Simulation summary

Q: What does DFT (r2SCAN) give for the barium hafnium tin oxide Ba4Hf3SnO12 (P4/mmm, #123)?
A: The computed band gap is 3.49 eV.

Task: estimate the hybrid DFT (HSE06) result for LiMn2GaO4 (I-42m) (remark: not the ground state).
Answer: net moment 1.25 μB per atom

Q: What does r2SCAN+rVV10 give for the vanadium platinum telluride VPtTe4 (P-3m1, #164)?
A: The net moment is 0.29 μB per atom.

Task: estimate the hybrid DFT (HSE06) result for Cs2K2Mg4SbAs3 (I4mm, #107).
Answer: density 3.506 g/cm³, mean distance to the nearest neighbour 3.024 Å, lattice constant a 6.606 Å, lattice constant c 17.10 Å, mean distance from Sb to its 4 nearest neighbours 2.887 Å and mean distance from As to its 4 nearest neighbours 2.741 Å

Q: What does MS-B86bl give for Fe2P-type Pd2Ge (-1% equibiaxial strain in (0001))?
A: The density of states within about 0.2 eV of the Fermi level is 0.209 states/eV per atom, the energy relative to the unstrained cell is 2.111 meV/atom and the mean in-plane stress, positive in tension is -2.154 GPa.

Q: What does PBEsol+SOC give for CrAuSe4 (P2/m)?
A: The net moment is 0.00 μB per atom.

Task: estimate the DFT-PBEsol result for ordered In0.25Al0.75Sb (Pmm2, #25) (uniaxially strained by +1.6% along [100]).
Answer: lowest optical phonon at the zone centre (negative if imaginary) 44.34 cm⁻¹

Task: estimate the hybrid DFT (HSE06) result for lead metastannate (R-3, #148).
Answer: computed band gap 4.31 eV
As measured, PbSnO3 (Fd-3m) has a band gap of 2.8 eV (powder, UV-vis diffuse reflectance).